First-principles data

With DFT (PBE), we obtain for La$_{2}$YScO$_{6}$ in Pm an electron effective mass m* of 0.66 mₑ. With DFT (PBEsol), we obtain for MgZn3S3Se in R3m (+1.5% uniaxial strain along [1-100], other dimensions held) a mean distance to the closest neighbouring atom of 2.361 Å, a shortest Se–neighbor distance in the first coordination shell of 2.421 Å and a longest Se–X distance (X = first-shell neighbor) of 2.446 Å. Calculations on SrAl$_{2}$PbO$_{6}$ in Imm2 with DFT (PBE) yield a V/N of 11.1 Å³/atom. With DFT (r2SCAN), we obtain for AlLa in Pm$\bar{3}$m a volumetric mass density of 4.974 g/cm³, a mean distance to the closest neighbouring atom of 3.301 Å, an a-axis lattice constant of 3.812 Å and a mean Al-site bond distance (CN = 8) of 3.301 Å. As measured, AlLa (Cmcm) has a density of 5.145 g/cm³ (X-ray density). With DFT (PBE), we obtain for mercury(I) oxide in Pn$\bar{3}$m (remark: doubtful) a DOS near E$_{F}$ (about ±0.2 eV) of 0.342 states/eV per atom. Calculations on PdAu in R-3m (+0.5% biaxial strain in the (0001) plane) with vdW-DF-cx yield a V/N of 16.1 Å³/atom. With MACE-MPA-0 (machine-learned potential), we obtain for TiMoAgCu$_{2}$ in I4mm a V/N of 14.9 Å³/atom. With revPBE, we obtain for hexagonal diamond silicon in P6$_{3}$/mmc ((0001)-plane biaxial strain: -0.75%) a calculated VBM–CBM gap of 0.53 eV. In experiments on unstrained Si (4-layer polytype, P63/mmc), the band gap is 1.2 eV (optical transmission). Calculations on GeSnO$_{3}$ in Pm$\bar{3}$m with PBE0 yield a calculated VBM–CBM gap of 3.69 eV. With MACE-MPA-0+D3(BJ) (machine-learned potential), we obtain for lanthanum yttrium oxide in P3m1 a V/N of 14.9 Å³/atom. Calculations on CsCl-type PtAl ((001)-plane biaxial strain: +1.5%) with MEAM (force field) yield a lowest zone-centre optic mode frequency (negative when imaginary) of 342.6 cm-1. Calculations on GdRuB4 in Pbam with PBE+U yield a magnetic moment per atom of 1.17 μB per atom. With rVV10, we obtain for MgAg$_{2}$ in Fd$\bar{3}$m an E$_{f}$ of -0.06 eV atom⁻¹. With DFT (PBE), we obtain for bct indium a volumetric mass density of 7.011 g/cm³, a mean distance to the closest neighbouring atom of 3.295 Å, an a-axis lattice constant of 3.967 Å and a unit-cell edge length c of 3.456 Å. In experiments on it, the density is 7.31 g/cm³ (distorted ccp) and a = 3.251, c = 4.947 Å (tetragonal, 299 K). Calculations on InGaP$_{2}$ in P3m1 ((0001)-plane biaxial strain: +1.5%) with vdW-DF (remark: doubtful: the gap is so narrow that the bands may be inverted) yield an electron effective mass m* of 0.03 mₑ. In the lab, InGaP2 (alloy, F-43m) shows an electron mass of 0.092 m_e (film, optically detected cyclotron resonance). With DFT (PBEsol), we obtain for GeSi$_{7}$ in P$\bar{4}$m2 a G$_{VRH}$ of 60.02 GPa, a Hill-averaged Young's modulus of 146.8 GPa, a single-crystal elastic constant C11 of 176.9 GPa, a single-crystal elastic constant C12 of 31.15 GPa and a single-crystal elastic constant C13 of 57.95 GPa.